DFT results

r²SCAN gives L12 InAg$_3$ (+1.2% uniaxial strain along [110]) a density of states within about 0.2 eV of the Fermi level of 0.282 states/eV per atom, a mean Fermi velocity of 12.87 10⁵ m/s, an energy relative to the unstrained cell of 0.384 meV/atom and a uniaxial stress, positive in tension of 0.604 GPa.
WC gives Zn$_7$Ta (space group No. 225) a density of states within about 0.2 eV of the Fermi level of 0.292 states/eV per atom.
GGA-PBEsol gives TaAg5 (space group P-62m) a density of states within about 0.2 eV of the Fermi level of 0.421 states/eV per atom.
LAK predicts that VCo (space group No. 221) (+1% uniaxial strain along [110], other dimensions held) has a density of states within about 0.2 eV of the Fermi level of 0.348 states/eV per atom, a mean Fermi velocity of 2.597 10⁵ m/s, a spin polarisation near the Fermi level of 76.52 %, a largest spin moment on one atom of 1.787 μB, an energy relative to the unstrained cell of 1.182 meV/atom and a uniaxial stress, positive in tension of 3.363 GPa.
r²SCAN predicts that CoNi4Ag3 (space group P4mm) has a density of states within about 0.2 eV of the Fermi level of 0.787 states/eV per atom, a spin polarisation near the Fermi level of -59.49 % and a largest spin moment on one atom of 2.037 μB.
r²SCAN predicts that Ni$_2$Rh$_3$Ba (space group No. 191) has a density of states within about 0.2 eV of the Fermi level of 1.126 states/eV per atom, a shear modulus (Hill average) of 59.97 GPa, a Young's modulus (Hill average) of 158.0 GPa, an elastic constant C11 of 205.1 GPa, an elastic constant C12 of 101.1 GPa and an elastic constant C13 of 111.3 GPa.
HSE gives NiPt$_4$Fe$_5$ (space group No. 47) (+1.2% biaxial strain in the (001) plane) a density of states within about 0.2 eV of the Fermi level of 0.364 states/eV per atom, a spin polarisation near the Fermi level of -46.58 % and a largest spin moment on one atom of 3.491 μB.
rev-vdW-DF2 predicts that 1T-WS2 (space group P-3m1) has a density of states within about 0.2 eV of the Fermi level of 0.405 states/eV per atom, a mean Fermi velocity of 4.368 10⁵ m/s, a shear modulus (Hill average) of 36.78 GPa, a Young's modulus (Hill average) of 90.00 GPa, an energy relative to the trigonal prismatic (2H) structure of 290.6 meV/atom and a Poisson's ratio (Hill average) of 0.224. As measured, WS2 (P63/mmc) has a Young's modulus of 302.4 GPa (monolayer).
rev-vdW-DF2 gives VNbSSe$_3$ (space group No. 156) a density of states within about 0.2 eV of the Fermi level of 0.644 states/eV per atom, a spin polarisation near the Fermi level of -2.36 % and a largest spin moment on one atom of 0.468 μB.
HSE gives SnInNiPd (space group No. 99) (-3.6% uniaxial strain along [001]) a density of states within about 0.2 eV of the Fermi level of 0.255 states/eV per atom and a mean Fermi velocity of 9.545 10⁵ m/s.
GGA-PBEsol gives CuV$_5$ (space group No. 123) a density of states within about 0.2 eV of the Fermi level of 1.285 states/eV per atom, a shear modulus (Hill average) of 40.34 GPa, a Young's modulus (Hill average) of 113.1 GPa, an elastic constant C11 of 272.1 GPa, an elastic constant C12 of 167.1 GPa and an elastic constant C13 of 145.4 GPa.
r2SCAN+rVV10 predicts that CoSc$_2$SiGe (space group No. 12) has a density of states within about 0.2 eV of the Fermi level of 0.577 states/eV per atom.
GGA-PBEsol gives SnCuSb (space group No. 156) a density of states within about 0.2 eV of the Fermi level of 0.415 states/eV per atom and a mean Fermi velocity of 10.45 10⁵ m/s.
BEEF-vdW predicts that LiSmAu2P2 (space group P-3m1) has a density of states within about 0.2 eV of the Fermi level of 1.329 states/eV per atom, a spin polarisation near the Fermi level of 84.39 % and a largest spin moment on one atom of 5.375 μB.
LDA predicts that FeGa6Ge2 (space group P-62m) (on the lattice of FeAl6Ge2) has a density of states within about 0.2 eV of the Fermi level of 0.327 states/eV per atom.
WC predicts that Rh2MnY (space group P4/mmm, tetragonal) has a density of states within about 0.2 eV of the Fermi level of 0.553 states/eV per atom, a mean Fermi velocity of 3.861 10⁵ m/s, a spin polarisation near the Fermi level of 34.68 %, a largest spin moment on one atom of 3.685 μB, a magnetocrystalline anisotropy (positive for an easy axis) of -0.073 meV/atom and a magnetocrystalline anisotropy per volume (positive for an easy axis) of -0.723 MJ/m³.
LDA (VWN) predicts that Pb2FeTaO6 (space group P4/mmm) (remark: not the ground state) has a density of states within about 0.2 eV of the Fermi level of 0.323 states/eV per atom, a spin polarisation near the Fermi level of -47.45 % and a largest spin moment on one atom of 3.163 μB. In the lab, Pb2FeTaO6 (alloy, R3m) shows an ordered moment of 3.08 μB (for Fe, 10 K, neutron powder diffraction).
HSE predicts that Ga$_2$Ir$_3$V (space group No. 123) (at 5 GPa) has a density of states within about 0.2 eV of the Fermi level of 0.310 states/eV per atom, a shear modulus (Hill average) of 117.1 GPa, a Young's modulus (Hill average) of 310.2 GPa, an elastic constant C12 of 175.1 GPa, an elastic constant C13 of 239.9 GPa and an elastic constant C33 of 367.3 GPa.
r²SCAN gives Zr3TiIn2C2 (space group P3m1) a density of states within about 0.2 eV of the Fermi level of 0.268 states/eV per atom, a shear modulus (Hill average) of 91.44 GPa, a Young's modulus (Hill average) of 221.4 GPa, an elastic constant C11 of 267.6 GPa, an elastic constant C12 of 65.69 GPa and an elastic constant C13 of 61.23 GPa.
GGA-PBEsol predicts that kotulskite (PdTe) (+3.38% shear strain between [1-100] and [0001]) has a density of states within about 0.2 eV of the Fermi level of 0.490 states/eV per atom, a mean Fermi velocity of 6.008 10⁵ m/s, an energy relative to the unstrained cell of 1.545 meV/atom and a shear stress of 0.706 GPa.
MS0 gives Zr$_3$S$_4$Te$_2$ (space group No. 156) a density of states within about 0.2 eV of the Fermi level of 0.223 states/eV per atom.
v2-sregTM gives α-MoB$_2$ (-1% uniaxial strain along [1-100]) a density of states within about 0.2 eV of the Fermi level of 0.498 states/eV per atom and a mean Fermi velocity of 6.438 10⁵ m/s.
GGA-PBEsol gives Y5N (space group R-3m) (-1.5% uniaxial strain along [1-100]) a density of states within about 0.2 eV of the Fermi level of 1.024 states/eV per atom, an energy relative to the unstrained cell of 1.766 meV/atom and a uniaxial stress, positive in tension of -1.482 GPa.
LDA (VWN) predicts that SnInCu$_6$ (space group No. 187) has a density of states within about 0.2 eV of the Fermi level of 0.306 states/eV per atom.